First-principles data

Compound; Space group; System; observed; Theory; Remark; Result
TiSiC2; P3m1; -1% [0001] uniaxial strain; -; PET-MAD-S 1.6 (machine-learned potential); without LO-TO splitting; highest Γ-point phonon frequency 790 cm-1
RuCo3Si8; Cmmm; -; -; MACE-MPA-0 (machine-learned potential); -; "polycrystalline shear modulus in the Voigt-Reuss-Hill approximation 35.50 GPa; Hill Young's modulus E_H 99.69 GPa"
NbRu2Mo; P4mm; -; -; GGA-PBEsol; -; "density of states N(E) averaged over approximately E_F ± 0.2 eV 1.135 states/eV per atom; average Fermi velocity 2.847 10⁵ m/s; polarization-averaged intraband plasma energy 4.960 eV; ħω_p,ab 5.668 eV; c-axis Drude plasma frequency 3.094 eV; direction-averaged resistivity scaling figure of merit (ρ_0λ) 7.949 10⁻¹⁶ Ω m²"
Sn2GeSiO8; Cmmm; -; -; GGA-PBEsol; -; m_e* 0.23 m_e
MgZn3S4; Pm; -2.4% uniaxial strain along [010]; Zn0.75Mg0.25S (alloy, P63mc): band gap = 3.95 eV (film, 300 K, optical transmission); HSE06@PBE; -; calculated band gap 3.52 eV
SrPbTi2O6; Pmm2; +4.5% shear strain between [001] and [100]; Pb0.5Sr0.5TiO3 (alloy): optical gap = 3.55 eV (film); r²SCAN; -; calculated band gap 2.57 eV
Co3Fe; Pm-3m; -; -; r²SCAN; -; atomic volume 11.0 Å³ per atom
CdTe; P63/mmc; -; CdTe (F-43m): volume = 34.01 Å³/atom (diffraction); r²SCAN; -; atomic volume 28.5 Å³ per atom
ScGe2SbTe5; P3m1; +3% isotropic strain within the (0001) plane; -; rev-vdW-DF2; -; "cell length a 4.341 Å; cell parameter along the c axis 16.64 Å; ρ 5.809 g cm⁻³; avg. NN distance r_NN 2.963 Å; distance from scandium to the closest atom in its first coordination shell 2.914 Å; maximum distance from Sc to its first-shell neighbors 3.047 Å"
Mg3Se2S; Imm2; -; -; PET-OMAD-S (machine-learned potential); -; lowest q = 0 optical phonon frequency ν_opt (minus sign if imaginary) 61.43 cm-1
CaMn2SbBi; P3m1; +1.6% [11-20] uniaxial strain, lateral dimensions fixed; -; LDA; -; magnetic moment per atom 0.00 Bohr magnetons per atom
HfGa; P-6m2; -; HfGa (Pbcm): volume = 18.35 Å³/atom (diffraction); GGA-PBE; -; atomic volume 19.6 Å³ per atom
Mo2Pt3Pd; Pmm2; +2% biaxial strain in the (001) plane; -; GGA-PBEsol; -; "cell length a 2.795 Å; lattice constant b 4.003 Å; cell parameter along the c axis 8.133 Å; ρ 16.13 g cm⁻³; avg. NN distance r_NN 2.691 Å; distance from platinum to the closest atom in its first coordination shell 2.669 Å"
WMoGeSi3; Amm2; -; -; GGA-PBE; doubtful: it includes the strain energy of another functional's geometry; heat of formation -0.24 eV per atom
TlGaSeTe; Fmmm; -; -; GGA-PBEsol; -; atomic volume 27.6 Å³ per atom
Sn5ZnO6; P4mm; -; -; LDA; -; calculated band gap 0.35 eV
Mn2AlGa2; Cmmm; -; -; GGA-PBEsol; -; magnetic moment per atom 0.99 Bohr magnetons per atom
Al4NP3; R3m; at the lattice parameters of Ga4NP3; -; GGA-PBE; -; "avg. NN distance r_NN 2.215 Å; Al-site bond distance averaged over the first neighbor shell 2.286 Å"
WMoS4; R3m; +1.5% isotropic strain within the (0001) plane; -; PET-OMat-S+D3(BJ) (machine-learned potential); -; atomic volume 17.9 Å³ per atom
GeBiSbS4; R3m; -; -; revTPSS; doubtful: the gap is so narrow that the bands may be inverted; directionally averaged hole effective mass (harmonic mean) 0.458 m_e
VTi3Si4; Pmmm; -; -; GGA-PBE; -; atomic volume 14.2 Å³ per atom
rock-salt InN; Fm-3m; on the lattice of ScN; unstrained InN (wurtzite, P63mc): band gap = 0.7 eV (298 K, approximate); GGA-PBEsol; -; calculated E_g^dir 2.045 eV
PdPb2; I4/mcm; +1.5% [001] uniaxial strain; -; r²SCAN; -; density of states N(E) averaged over approximately E_F ± 0.2 eV 0.492 states/eV per atom
Cd2Al3GaS8; C2; +3% biaxial strain in the (010) plane; -; PET-OMAD-S (machine-learned potential); -; atomic volume 22.6 Å³ per atom